First-principles data

crystal; symmetry; system; method; remark; volume per atom [Å^3/atom]; measured
zinc-blende ScN; -; -; GGA-PBE; -; 14.6; ScN (Fm-3m): volume 11.46 Å³/atom (diffraction)
SmO; F-43m; at 12 GPa; PET-OMat-S (machine-learned potential); -; 18.4; SmO (Fm-3m) at ambient pressure: volume 15.52 Å³/atom (diffraction)
rosiaite-type SrSb2O6; -; -1.5% biaxial strain in the (0001) plane; PBE+D3(BJ); -; 14.8; unstrained SrSb2O6 (P-31m): volume 14.35 Å³/atom (294 K, diffraction)
rutile NbO2; P42/mnm; -; GGA-PBE; -; 12.0; NbO2 (I41/a): volume 11.72 Å³/atom (diffraction)
GeSi2O6; C222; -; PET-MAD-S 1.6+D3(BJ) (machine-learned potential); -; 14.4; -
Sn2CGe; R3m; -; SevenNet-0 (machine-learned potential); doubtful: it relaxed to a cell whose proportions differ from the given one's by over 8%; 21.6; -
Mg3CdZn4O8; Pm; -; GGA-PBE; -; 12.8; -
SnHfS4; Cmmm; +1.5% uniaxial strain along [100]; GGA-PBEsol; -; 22.8; -
Ta4W3; R3m; -; PET-OMat-S (machine-learned potential); -; 17.8; -
CuPt-ordered AlInP2; -; +0.75% uniaxial strain along [11-20]; rev-vdW-DF2; -; 23.5; -
CdZnS2; Cm; -0.5% uniaxial strain along [001]; MACE-MPA-0 (machine-learned potential); -; 23.0; -
SiO2; I4/mmm; at 3 GPa; GGA-PBEsol; -; 17.3; SiO2 (P3221) at ambient pressure: volume 12.55 Å³/atom (diffraction)
CdPbSe2; P-6m2; -; rev-vdW-DF2; -; 34.8; -
rock-salt NaF; Fm-3m; -; CHGNet 0.3.0 (machine-learned potential); -; 13.0; volume 12.44 Å³/atom (303 K, diffraction)
BaPb3V4O12; R-3; -; PBE+U; -; 12.4; -
TiS2; P63mc; -; optB88-vdW; -; 19.6; TiS2 (C2/m): volume 39.12 Å³/atom (diffraction)